Simulation summary

hybrid DFT (HSE06) run on monoclinic zinc metaborate in C2/c, No. 15 finished: lowest zone-centre optic mode frequency (negative when imaginary) = 125.0 cm-1
DFT-PBEsol run on tetragonal silicon ditelluride in I-42d, No. 122, +1.6% [001] uniaxial strain, lateral dimensions fixed finished: energy relative to the unstrained structure = 0.576 meV per atom, uniaxial stress (tension positive) = 0.398 GPa
hybrid DFT (HSE06) run on TlMgAlCl6 in P312 finished: mean atomic volume = 27.9 Å³ per atom
DFT (r2SCAN) run on monoclinic NaK2H2F in Cm, No. 8, -2.4% (001) biaxial strain finished: lattice parameter a = 18.91 Å, cell length b = 3.635 Å, cell length c = 6.599 Å, crystallographic density D_x = 1.896 g/cm^3, mean NN distance = 2.499 Å, shortest center-to-vertex distance in the K coordination polyhedron = 2.564 Å
hybrid DFT (HSE06) run on TaGe2 in P6222, at 15 GPa finished: calculated energy band gap = 0.00 eV; vs experiment: TaGe2 (C40, P6222) at ambient pressure: band gap 0 eV (a metal, no gap)
PET-OMat-S (machine-learned potential) run on tetragonal Ni2LiP2 in I4/mmm, No. 139, +3% (001) biaxial strain finished: mean atomic volume = 13.5 Å³ per atom; vs experiment: unstrained Ni2LiP2 (I4/mmm): volume 13.04 Å³/atom (diffraction)
DD-r2SCANH run on rhombohedral silver nitrate in R-3c, No. 167 finished: calculated energy band gap = 4.93 eV
DFT-PBEsol run on tetragonal ScBa2O3Cl in P4/nmm, No. 129 finished: lowest zone-centre optic mode frequency (negative when imaginary) = 42.43 cm-1, mean high-frequency relative permittivity = 4.140, directionally averaged long-wavelength refractive index = 2.035, signed birefringence (n_ε − n_ω) = -0.010
hybrid DFT (HSE06) run on cubic SnCu4Ca in F-43m, No. 216 finished: formation energy from the elements = -0.24 eV atom⁻¹
DFT (LDA) run on cubic GaNiTa in F-43m, No. 216, +1% (001) biaxial strain finished: calculated direct band gap = 0.194 eV
DFT-PBEsol run on monoclinic Al2Ag2Mg in C2/m, No. 12, ε_biax = +3.6% in the (001) plane, all other strains zero (remark: without LO-TO splitting) finished: highest optical phonon frequency at Γ = 287 cm-1
DFT (r2SCAN) run on tetragonal ordered ZnS0.5Te0.5 in P-4m2, No. 115, -0.8% strain applied along the [001] axis finished: mean ε_trans = 0.257 %
r2SCAN+rVV10 run on monoclinic TaHf3Se6Te2 in P2/m, No. 10 finished: formation energy from the elements = -1.23 eV atom⁻¹
HSE03 run on rhombohedral InGa3BBi5 in R3m, No. 160, at the lattice parameters of InGa3BSb5 finished: calculated energy band gap = 0.00 eV
MACE-MPA-0 (machine-learned potential) run on tetragonal ordered GaSb0.2As0.8 in I-4, No. 82 finished: mean atomic volume = 24.8 Å³ per atom
DFT-PBEsol run on In3AlAsSb3 in Pm (remark: without LO-TO splitting) finished: highest optical phonon frequency at Γ = 305 cm-1
rVV10 run on Cu2TeI6 in R-3 finished: formation energy from the elements = -0.46 eV atom⁻¹
optB86b-vdW run on tetragonal InTi3 in P4/mmm, No. 123 finished: mean atomic volume = 18.0 Å³ per atom
MS-B86bl run on cubic Ni4CdSc in F-43m, No. 216 finished: average DOS within approximately ±0.2 eV of the Fermi level = 0.629 states/eV per atom
DFT (LDA) run on HfPtZn2 in Fm-3m finished: formation energy from the elements = -0.50 eV atom⁻¹
HSE06+D3(BJ) run on tetragonal V3Se2 in I4/mmm, No. 139 finished: bulk modulus = 107 GPa
DFT (r2SCAN) run on tetragonal Al6Ir4NbTa in I4/mmm, No. 139 finished: lowest zone-centre optic mode frequency (negative when imaginary) = 93.17 cm-1
rev-vdW-DF2 run on orthorhombic ZrWTa2C4 in Cmmm, No. 65, at the lattice parameters of Ta2WTiC4 finished: average DOS within approximately ±0.2 eV of the Fermi level = 0.290 states/eV per atom
hybrid DFT (HSE06) run on rhombohedral GaBiF6 in R-3, No. 148, ε_biax = +1% in the (11-20) plane, all other strains zero finished: calculated energy band gap = 6.14 eV
DFT-PBEsol run on rhombohedral Si4As7N in R3, No. 146 finished: mean atomic volume = 16.7 Å³ per atom
hybrid DFT (HSE06) run on monoclinic CASN in P21, No. 4 finished: calculated energy band gap = 4.75 eV; vs experiment: CaAlSiN3 (orthorhombic, Cmc21): band gap 4.91 eV
DFT (r2SCAN) run on tetragonal CuYP2 in I-4m2, No. 119 finished: calculated energy band gap = 0.00 eV
DFT-PBEsol run on Cu2SnS3 in Cc, -1% uniaxial strain along [001] (remark: without LO-TO splitting) finished: highest optical phonon frequency at Γ = 348 cm-1
PET-OMat-S (machine-learned potential) run on trigonal AlGa3As2N2 in P3m1, No. 156 finished: formation energy from the elements = -0.13 eV atom⁻¹
PBEsol+SOC run on rhombohedral IrMn3Hf2 in R-3m, No. 166, -2% (11-20) biaxial strain (remark: not the ground state) finished: magnetic moment = 0.85 Bohr magnetons per atom
PBEsol+D3(BJ) run on trigonal Ga3InP3Sb in P3m1, No. 156 (remark: doubtful: it includes the strain energy of another functional's geometry) finished: formation energy from the elements = -0.17 eV atom⁻¹
DFT (LDA) run on orthorhombic ordered BaSe0.25Te0.75 in Pmmm, No. 47, under 6 GPa finished: mean atomic volume = 34.5 Å³ per atom